Calculated properties

L12 SnPt3, +2% uniaxial deformation along [111]
functional: HSE12s
volume: 16.2 Å^3/atom
expt.: unstrained SnPt3 (Pm-3m): volume = 16.00 Å³/atom (diffraction)

C2H3N5O2 [P2_12_12_1]
functional: DFT-LDA
remark: doubtful
harmonic mean of the directional hole effective masses: 4.140 m0

MoCu2Cl6 [R-3], -1.5% equibiaxial strain in (0001)
functional: r2SCAN+D3(BJ)
relative change in the (0001) interplanar spacing: 0.808 %

C6H6BIO2 [P-1], at a pressure of 1 GPa
functional: rVV10
conduction-band effective mass: 1.68 m0

SnTiH6 [Fm-3m]
functional: DFT-LDA
formation energy from the elements: 0.23 eV/atom

AlInPSb [P222_1]
functional: optPBE-vdW
transverse acoustic velocity vT in polycrystalline form: 2.554 km/s
θD from the mean sound velocity: 277.9 K

InFe6Ge [P4/mmm], [110]–[001] shear strain: +1.5%
functional: PBEsol+DMFT
computed electronic band gap: 0.00 eV

LiBi2NbO6 [R3]
functional: MACE-MPA-0 (machine-learned potential)
shear modulus (VRH average): 25.10 GPa
E_Hill: 64.68 GPa
elastic stiffness constant C11: 128.8 GPa
elastic stiffness constant C12: 68.01 GPa
elastic stiffness constant C13: 12.40 GPa
elastic stiffness constant C33: 65.86 GPa

Cu2NiAl3 [P4mm]
functional: DFT-LDA
electronic DOS in a window of about ±0.2 eV centered on the Fermi energy: 0.189 states/eV per atom

Pb2SrBr6 [R-3m]
functional: rev-vdW-DF2
remark: doubtful: it includes the strain energy of another functional's geometry
formation energy from the elements: -1.55 eV/atom

WTa3C3 [R3m]
functional: MACE-MPA-0 (machine-learned potential)
volume: 12.0 Å^3/atom

TiAlCr2N4 [Pmm2], at 4.5 GPa
functional: GGA-PBEsol
optical reflectivity at a wavelength of 589 nm: 42.88 %
index of refraction n for 589 nm light: 2.830
k at 589 nm: 2.269
index of refraction n for 193 nm light: 2.184
k at 193 nm: 1.862

Si2SO3 [P1], P1 chemical order, 42% hetero-pairs
functional: GGA-PBEsol
total energy minus that of the C2 configuration in which 54% of pairs are unlike: 7.130 meV/atom

Ga2Au3Ni3 [Pmmm]
functional: HSE06 hybrid DFT
volume: 14.0 Å^3/atom

VBaAsO6 [P-31c]
functional: GGA-PBEsol
formation energy from the elements: -2.18 eV/atom

Al3GaBN5 [Cm]
functional: r2SCAN meta-GGA
volume: 9.6 Å^3/atom

LaYbH2O4 [Pm], -2.4% biaxial strain in the (100) plane, other dimensions held
functional: RS-DDH
onset of the high-absorption region (α ≥ 10/μm): 7.195 eV
optical reflectivity at a wavelength of 589 nm: 8.632 %
index of refraction n for 589 nm light: 1.832
k at 589 nm: 0.000
index of refraction n for 193 nm light: 2.126
k at 193 nm: 0.004

NiGd2BaO5 [Immm]
functional: BEEF-vdW
magnetic moment per atom: 1.78 Bohr magnetons per atom

C7H8N4S [P2_1], at a pressure of 1 GPa
functional: HSE06+D3
conduction-band effective mass: 5.18 m0

MoK3Te4 [I-43m]
functional: MACE-MPA-0 (machine-learned potential)
elastic stiffness constant C11: 23.11 GPa
elastic stiffness constant C12: 4.62 GPa
elastic stiffness constant C44: -0.25 GPa

Al2LuYO6 [P-3m1], +2% uniaxial deformation along [1-100]
functional: r2SCAN meta-GGA
average lateral strain: -0.622 %

Rh3Pt4 [Immm], +2.4% uniaxial strain along [001]
functional: r2SCAN meta-GGA
lattice parameter a: 2.735 Å
b: 3.832 Å
cell parameter along the c axis: 19.72 Å
mass density: 17.50 g/cm³
average nearest-neighbor distance: 2.733 Å
minimum first-shell coordination distance d_min of Rh: 2.732 Å

ZnNi5 [P-62m]
functional: GGA-PBEsol
volume: 10.7 Å^3/atom

CoCaSr2S6 [P2_1/c], at the lattice parameters of Sr2CaIrS6
functional: PET-OMat-S (machine-learned potential)
B0: 44 GPa

HgMg5Se3Te3 [P3m1]
functional: SevenNet-l3i5 (machine-learned potential)
B0: 36 GPa

AsCl3 [R-3]
functional: GLLB-SC
computed electronic band gap: 6.10 eV

SnAg2BaSe2Te2 [Fmm2]
functional: r2SCAN meta-GGA
formation energy from the elements: -0.74 eV/atom

Zr2Ti2O [P4/mmm], -0.8% equibiaxial strain in (110)
functional: r2SCAN meta-GGA
relative change in the (110) interplanar spacing: 0.666 %

cubic PbCsCl3, +1% uniaxial deformation along [110]
functional: GGA-PBEsol
computed direct band gap: 1.813 eV

C9H3F2NO2S [C2/c]
functional: r2SCAN+D4
remark: doubtful
harmonic mean of the directional hole effective masses: 4.589 m0

SrBaCl4 [P4/mmm], +1.6% equibiaxial strain in (110)
functional: TASK
conduction-band effective mass: 0.86 m0

cubic GaLaO3
functional: DFT-LDA
conduction-band effective mass: 0.58 m0